{"compound": "ordered Mg₀.₅Cd₀.₅S", "space_group": "R3m", "system": "+1.5% biaxial strain in the (10-10) plane", "method": "PBE", "volume [Å³ per atom]": 25.3}
{"compound": "LiBaP", "space_group": "P-62m", "system": "+1.6% biaxial strain in the (0001) plane", "method": "MACE-MPA-0 (machine-learned potential)", "volume [Å³ per atom]": 26.2}
{"compound": "BeCl2", "space_group": "Fm-3m", "method": "PBE+D3", "volume [Å³ per atom]": 17.6, "measured": "BeCl2 (Ibam): volume = 22.58 Å³/atom (diffraction)"}
{"compound": "Hf₃SnO₈", "space_group": "P1̄", "method": "r²SCAN", "volume [Å³ per atom]": 13.8}
{"compound": "ordered WS₀.₇₅Se₁.₂₅", "space_group": "Cm", "system": "+1.5% uniaxial strain along [010]", "method": "GFN1-xTB (tight binding)", "volume [Å³ per atom]": 18.3}
{"compound": "CuAuRe₂O₈", "space_group": "I4̄", "method": "r²SCAN", "volume [Å³ per atom]": 13.1}
{"compound": "Mg₂Sn₃O₅", "space_group": "Imm2", "method": "PBEsol", "volume [Å³ per atom]": 16.2}
{"compound": "NbMoGe2Si2", "space_group": "Pm", "system": "+1.5% biaxial strain in the (001) plane", "method": "r²SCAN", "volume [Å³ per atom]": 15.9}
{"compound": "Pt₂Fe₃", "space_group": "Immm", "method": "PBE", "volume [Å³ per atom]": 13.6}
{"compound": "PbGeSTe", "space_group": "R3m", "method": "PET-OMat-S (machine-learned potential)", "volume [Å³ per atom]": 28.2}
{"compound": "ZnCdHg2S2Te2", "space_group": "P3m1", "system": "+2% biaxial strain in the (0001) plane", "method": "PET-OMat-S (machine-learned potential)", "volume [Å³ per atom]": 30.6}
{"compound": "Mg₄CuO₅", "space_group": "I4/mmm", "system": "+2% biaxial strain in the (001) plane", "method": "PET-OMat-S (machine-learned potential)", "volume [Å³ per atom]": 9.9}
{"compound": "MgCdZn₂Se₄", "space_group": "Cm", "method": "PBE+D3(BJ)", "volume [Å³ per atom]": 25.2}
{"compound": "HfMoC", "space_group": "P3m1", "method": "PET-OMAD-S (machine-learned potential)", "volume [Å³ per atom]": 13.8}
{"compound": "Sc₂AlInN₄", "space_group": "Pmm2", "method": "PET-OMat-S+D3(BJ) (machine-learned potential)", "volume [Å³ per atom]": 10.9}
{"compound": "MgZnSe2", "space_group": "P3m1", "system": "-0.5% uniaxial strain along [1-100]", "method": "MACE-MPA-0 (machine-learned potential)", "volume [Å³ per atom]": 25.5}
{"compound": "NbP (niobium monophosphide)", "space_group": "I4₁md", "method": "PBEsol", "volume [Å³ per atom]": 15.5}
{"compound": "YPdIn", "space_group": "F4̄3m", "method": "PET-MAD-S 1.6 (machine-learned potential)", "volume [Å³ per atom]": 24.5}
{"compound": "ordered Hf₀.₅Ti₀.₅N", "space_group": "Pmmn", "system": "-0.75% biaxial strain in the (001) plane", "method": "PET-OMAD-S (machine-learned potential)", "volume [Å³ per atom]": 10.3}
{"compound": "CoCl2", "space_group": "P-3m1", "method": "vdW-DF-cx", "volume [Å³ per atom]": 18.8, "measured": "CoCl2 (R-3m): volume = 21.09 Å³/atom (diffraction)"}
{"compound": "NaBa4CrO6", "space_group": "Cmcm", "method": "PBE+U", "volume [Å³ per atom]": 18.9}
{"compound": "MgZn5O6", "space_group": "Cm", "method": "PBE", "volume [Å³ per atom]": 12.4}
{"compound": "Hf₃C₂", "space_group": "P6₃/mmc", "system": "at 6 GPa", "method": "PBEsol", "volume [Å³ per atom]": 14.4}
{"compound": "tetragonal BaTiO3", "space_group": "P4mm", "system": "at 4 GPa", "method": "PW91", "volume [Å³ per atom]": 12.9, "measured": "BaTiO3 (P4mm) at ambient pressure: volume = 12.81 Å³/atom (298 K, diffraction)"}
{"compound": "ordered TiSi₀.₇₅Ge₀.₂₅", "space_group": "Pmmm", "system": "+2% biaxial strain in the (010) plane", "method": "PBEsol", "volume [Å³ per atom]": 14.7}
{"compound": "PbCdS2", "space_group": "P3m1", "system": "at 0.5 GPa", "method": "CHGNet 0.3.0 (machine-learned potential)", "volume [Å³ per atom]": 29.5}
{"compound": "VAl₃O₆", "space_group": "R3", "system": "+1% biaxial strain in the (0001) plane", "method": "PET-OMat-S+D3(BJ) (machine-learned potential)", "volume [Å³ per atom]": 9.2}
{"compound": "NbMo₂Se₄", "space_group": "C2/m", "system": "+3% uniaxial strain along [001]", "method": "PBE", "volume [Å³ per atom]": 19.6}
{"compound": "Ru₄Mo₃", "space_group": "R3̄m", "method": "PBEsol", "volume [Å³ per atom]": 14.2}
{"compound": "In2Ga3AlSb6", "space_group": "P3m1", "method": "r²SCAN", "volume [Å³ per atom]": 31.1}
{"compound": "T2-Mo₅B₂Si", "system": "at 10 GPa", "method": "PBEsol", "volume [Å³ per atom]": 12.0, "measured": "Mo5B2Si (I4/mcm) at ambient pressure: volume = 12.46 Å³/atom (diffraction)"}
{"compound": "alpha-elemental tantalum", "system": "at 12 GPa", "method": "PBE", "volume [Å³ per atom]": 17.2, "measured": "Ta (Im-3m) at ambient pressure: volume = 18.01 Å³/atom (diffraction)"}